First-principles data

| Formula | Symmetry | Case | Theory | Remark | Result | experimental value |
|---|---|---|---|---|---|---|
| Be2Zn3S3Se2 | R3m, rhombohedral | neutral S-site vacancy (VS) (next to 1 Be and 3 Zn), 40-atom cell | r2SCAN meta-GGA | - | mean outward shift of the defect site's first shell of neighbours -0.224 Å; largest shift of a host atom 0.369 Å | - |
| IrBi2 | C2/m | - | HSE06 hybrid DFT | doubtful: it includes the strain energy of another functional's geometry | energy of formation -0.08 eV per atom | - |
| W3GeSi5 | Fmm2, orthorhombic | neutral W-site vacancy (VW) (next to 1 Ge and 9 Si), 27-atom cell | GGA-PBEsol | - | density of states within about 0.4 eV of the Fermi level 0.176 states/eV per atom | - |
| Sn3GeSi2N8 | R3m, rhombohedral | neutral antisite Sn on the Si sublattice (SnSi) (4-fold site), 28-atom cell | GW (G0W0@r2SCAN) | - | computed widest gap near the Fermi level 2.320 eV; computed gap between filled and empty levels 2.320 eV | - |
| SrAgSi | P63/mmc, hexagonal | neutral Ag-site vacancy (VAg), 24-atom cell, from the pure elements | GGA-PBEsol | - | defect formation energy 1.48 eV | - |
| tetragonal perovskite BaTiO3 | - | - | r2SCAN+SOC | - | volume 13.0 Å³ per atom | volume 12.81 Å³/atom (298 K, diffraction) |
| VRuNiGa | I-4m2 | (100) surface, 7.6 Å film | r2SCAN meta-GGA | - | work function 4.71 eV | - |
| PtTiNb2S8 | P3m1, trigonal | neutral S self-interstitial (S_i), 36-atom cell | HSE06+D3(BJ) | - | density of states within about 0.4 eV of the Fermi level 0.269 states/eV per atom | - |
| SbAt3 | R-3, rhombohedral | - | HSE06+D3(BJ) | - | mean electron mass 0.34 electron masses | - |
| NiSi | Pmmn, orthorhombic | Co dopant on a Ni site (CoNi), 1 in 16 | GGA-PBEsol | - | substitution energy -0.26 eV | - |
| Ba2MgAl3Ge4 | C222, orthorhombic | - | r2SCAN+rVV10+SOC | - | density of states within about 0.4 eV of the Fermi level 0.262 states/eV per atom | - |
| (11-20)-oriented CoNi3Cu4 surface | R3m, rhombohedral | 3.7 Å film | MACE-MPA-0 (machine-learned potential) | - | surface energy 1.94 J/m² | - |